Calculated properties

Crystal  Symmetry  System  Theory  Remark  Result  experimental value
SrCoNiF<sub>7</sub>  C2  -  PBE+U  -  ΔE<sub>f</sub> -2.84 eV atom⁻¹  -
NaC12  P6/mmm  -  rev-vdW-DF2  -  density of states N(E) averaged over approximately E<sub>F</sub> ± 0.4 eV 0.135 states/eV per atom  -
RuIr<sub>2</sub>VO<sub>8</sub>  Cmm2  -  PBE+U  -  density of states N(E) averaged over approximately E<sub>F</sub> ± 0.4 eV 0.528 states/eV per atom; spin polarization ratio near the Fermi energy 14.06 %; max. atomic spin moment m<sub>s</sub> 0.125 μB  -
MgLi<sub>2</sub>Sn  Fm-3m  -  DFT-PBE  -  density of states N(E) averaged over approximately E<sub>F</sub> ± 0.2 eV 0.233 states/eV per atom; avg. Fermi velocity v<sub>F</sub> 8.035 10⁵ m/s  -
wurtzite InAs  P63mc  -2.4% biaxial strain in the (11-20) plane  GFN1-xTB (tight binding)  -  cell volume per atom 27.3 Å³/atom  unstrained InAs (F-43m): volume 27.79 Å³/atom (diffraction)
ZrSnS<sub>2</sub>Se<sub>2</sub>  Cm  -2.4% isotropic strain within the (100) plane  PBE+D3(BJ)  -  cell volume per atom 23.1 Å³/atom  -
ZrSiC<sub>2</sub>  R3m  -  BLYP  -  ΔE<sub>f</sub> -0.13 eV atom⁻¹  -
Mg3Zn3Al4N8  C2  +1.5% uniaxial strain along [010]  DFT-PBEsol  -  m<sub>e</sub>* 0.22 m0  -
SnSi<sub>5</sub>  Imm2  under 1 GPa  DFT-PBEsol  -  maximum first-shell Sn–neighbour separation r<sub>max</sub> 2.580 Å; relative volume variation -1.181 %  -
rutile GeO2  P42/mnm  at 12 GPa  HSE06@PBE  -  calculated E<sub>g</sub>^dir 4.394 eV  GeO2 (rutile, P42/mnm) at ambient pressure: band gap 4.68 eV (10 K, optical absorption)
AgCu<sub>2</sub>Ga  F-43m  -  DFT (r2SCAN)  doubtful: it includes the strain energy of another functional's geometry  ΔE<sub>f</sub> 0.04 eV atom⁻¹  -
TiPdSi2  Pmc21  -0.5% biaxial strain in the (100) plane  DFT-PBEsol  -  maximum first-shell Pd–neighbour separation r<sub>max</sub> 2.737 Å; out-of-plane strain ε<sub>⊥</sub> for the (100) orientation 0.629 %  -